Calculated properties

With HSE06+D3(BJ)-ATM, we obtain for delafossite ScCuO2 (R-3m) (strained +0.75% in shear between [11-20] and [1-100]) a computed VBM–CBM gap of 3.58 eV. As measured, unstrained ScCuO2 (3-layer polytype, R-3m) has an optical gap of 3.88 eV (powder, UV-vis absorption spectra).
Calculations on Sr5Zr3Si8 (C2) with SCAN yield a density of electronic states g(E) within roughly 0.4 eV on either side of the Fermi level of 0.612 states/eV per atom.
Calculations on ordered Ba0.5Ca0.5TiO3 (Amm2) (-1% (001) biaxial strain) with PET-MAD-S 1.6 (machine-learned potential) yield a ΔE vs. the undeformed cell of 2.726 meV/atom and an average in-plane stress (tensile positive) of -3.637 GPa.
Calculations on Hg6S2SeTe3 (Cm) (+1% (001) biaxial strain) with DFT-LDA yield a ΔE vs. the undeformed cell of 1.053 meV/atom and an average in-plane stress (tensile positive) of 0.586 GPa.
With DFT (PBEsol), we obtain for ScInGa2O6 (P3m1) a cell length a of 3.315 angstrom, a cell parameter along the c axis of 12.16 angstrom, a density ρ of 5.673 g/cm^3, a mean distance to the closest neighbouring atom of 2.015 angstrom, a min. In–1NN distance of 2.189 angstrom and a distance from In to its farthest first-shell neighbor of 2.199 angstrom.
Calculations on InGaAsBi (Pmm2) with DFT (PBE) yield a volume of 31.5 Å^3/atom.
Calculations on Hf2CN (R-3m) (+0.75% uniaxial strain along [0001]) with DFT (PBEsol) yield a cell length a of 3.217 angstrom, a cell parameter along the c axis of 31.71 angstrom, a density ρ of 13.42 g/cm^3, a mean distance to the closest neighbouring atom of 2.257 angstrom, a min. N–1NN distance of 2.251 angstrom and a distance from N to its farthest first-shell neighbor of 2.315 angstrom.
Calculations on ordered Sn0.2Si0.8C (P3m1) (+4.5% axial strain along [11-20] at fixed cross-section) with HSE06@PBE yield a computed minimum vertical band gap of 3.440 eV.
Calculations on MnTe (manganese telluride) (R-3m) with MS2 yield a maximum site-projected spin moment of 4.201 Bohr magnetons. As measured, MnTe (P63/mmc) has an ordered moment of 4.62 μB (for Mn, at 2 K, by neutron diffraction, on a single crystal).
Calculations on a sheet of WMoTe4 (-2.4% biaxial strain in its plane) with HSE06@PBE yield an electron affinity of 3.23 eV.
Calculations on SnSi2S6 (C2) with MACE-MPA-0+D3(BJ) (machine-learned potential) (remark: without LO-TO splitting) yield a highest optical phonon frequency at Γ of 471 cm⁻¹.
Calculations on NaTl-type LiCd (Fd-3m) with LDA (VWN) yield a density of electronic states g(E) within roughly 0.2 eV on either side of the Fermi level of 0.341 states/eV per atom and a mean magnitude of the group velocity on the Fermi surface of 9.994 10⁵ m/s.
Calculations on antiperovskite Ca3PbO (Pm-3m) (at 2 gigapascals) with DFT (PBEsol) yield a cell length a of 4.753 angstrom, a density ρ of 5.310 g/cm^3, a mean distance to the closest neighbouring atom of 2.574 angstrom, a min. O–1NN distance of 2.377 angstrom, a distance from O to its farthest first-shell neighbor of 2.377 angstrom and a relative change in volume ΔV/V0 of -3.197 %. In the lab, Ca3PbO (Pm-3m) at ambient pressure shows a = 4.85 Å (single crystal, 295 K, single-crystal X-ray diffraction).
Calculations on SrCu2As2 (P-3m1) (-1.2% (0001) biaxial strain) with r2SCAN meta-GGA yield a density of electronic states g(E) within roughly 0.2 eV on either side of the Fermi level of 0.594 states/eV per atom, a ΔE vs. the undeformed cell of 1.744 meV/atom and an average in-plane stress (tensile positive) of -1.194 GPa.
Calculations on briartite (Cu2FeGeS4) (-0.8% uniaxial strain parallel to [001]) with DFT (PBE) (remark: not the ground state) yield a computed VBM–CBM gap of 0.00 eV.
With DFT (PBEsol), we obtain for ZnCr2O4 (zinc chromite) (I41/amd) a directionally averaged hole effective mass (harmonic mean) of 2.327 m_e and a maximum site-projected spin moment of 2.698 Bohr magnetons.
With GW (G0W0@PBE), we obtain for Ga2TeSe (P63mc) a computed VBM–CBM gap of 1.14 eV. Experimentally, GaTe0.5Se0.5 (alloy, monoclinic, C2/m) has a band gap of 1.8 eV (nanostructure, photoluminescence).
Calculations on HfSi2O6 (C2) (+1.6% (001) biaxial strain) with DFT (PBE) yield a me* of 0.57 m_e.
Calculations on BeZnSeTe (P3m1) with WC yield a directionally averaged hole effective mass (harmonic mean) of 0.290 m_e.
Calculations on YAlO3 (yttrium orthoaluminate) (Cc) with DFT (PBE) yield a volume of 15.1 Å^3/atom. When YAlO3 (P63/mmc) is measured, the volume is 12.34 Å³/atom (diffraction).
With rSCAN, we obtain for ordered AlSb0.25As0.75 (P-43m) a volume of 24.4 Å^3/atom.
Calculations on In3As2Sb (I-4m2) with DFT-LDA yield a Hill-averaged shear modulus GH of 25.53 GPa, a polycrystalline Young's modulus (Hill) of 66.23 GPa, an elastic constant C11 of 93.97 GPa, an elastic constant C12 of 26.82 GPa, an elastic constant C13 of 43.04 GPa and an elastic constant C33 of 76.18 GPa.
With PET-OMAD-S (machine-learned potential), we obtain for ScZnAlO4 (R3m) (-1% biaxial strain in the (0001) plane) a lowest ω_opt(Γ) (< 0 if imaginary) of 102.8 cm⁻¹.
Calculations on Ga2AlAs3 (P3m1) with PET-MAD-S 1.6+D3(BJ) (machine-learned potential) yield a formation energy from the elements of -0.49 eV per atom.
Calculations on ordered Na0.5Li0.5MgF3 (Amm2) with r2SCAN meta-GGA yield a distance from Na to its farthest first-shell neighbor of 2.564 angstrom.
Calculations on Ti2Ag (I4/mmm) (at 1.5 gigapascals) with DFT (PBEsol) (remark: doubtful: the average over energy may be far from the value at the Fermi level itself, and can even change the other way) yield a density of electronic states g(E) within roughly 0.2 eV on either side of the Fermi level of 0.693 states/eV per atom.
Calculations on InB2N2P (Cm) with HSEsol yield a computed VBM–CBM gap of 1.28 eV.
Calculations on HoRu2Sn2 (I4/mmm) with PET-OMat-S (machine-learned potential) yield a lowest ω_opt(Γ) (< 0 if imaginary) of -35.04 cm⁻¹.
Calculations on MgZn3O4 (P3m1) (+2% uniaxial strain along [0001], other dimensions held) with PET-MAD-S 1.6 (machine-learned potential) yield a ΔE vs. the undeformed cell of 2.980 meV/atom and a σ_uniaxial (tensile > 0) of 4.029 GPa.
With r2SCAN meta-GGA, we obtain for pyrite-type PtP2 (Pa-3) a volume of 15.6 Å^3/atom. In experiments on it, the volume is 15.40 Å³/atom (diffraction).
Calculations on HfReS3Se (P3m1) (+3% shear strain between [1-100] and [0001]) with rev-vdW-DF2 yield a density of electronic states g(E) within roughly 0.2 eV on either side of the Fermi level of 0.456 states/eV per atom.
Calculations on SnSb (tin antimonide) (P4/mmm) (+1.5% axial strain along [110] at fixed cross-section) with WC yield a lowest ω_opt(Γ) (< 0 if imaginary) of 21.06 cm⁻¹.